Simulation summary

CrCo2Ge Heusler alloy, V_Cr×, calculated in a cell of 32 atoms by DFT (r2SCAN) -> density of states within about 0.4 eV of the Fermi level 0.631 states/eV per atom, spin polarisation near the Fermi level 52.15 %, net spin moment of the cell 26.36 μB, largest spin moment on one atom 2.111 μB
orthorhombic CaTiO3 [Pnma], Bi substituting for Ca, 25% Bi by DFT (PBEsol) (remark: doubtful) -> calculated widest gap near the Fermi level 2.354 eV [experiment: undoped CaTiO3 (orthorhombic perovskite, Pnma): band gap 3.5 eV]
monoclinic BaHfAs2O8 [C2/m, monoclinic], Cl_O (site 2 of 3), 1/24 substitution by OFR2 -> net spin moment of the cell 1 μB, largest spin moment on one atom 0.238 μB
2H-MoS2 [P63/mmc, hexagonal], Pt_Mo, 1/8 substitution by DFT (r2SCAN) (remark: doubtful: it includes the strain energy of another functional's geometry) -> substitution energy 4.61 eV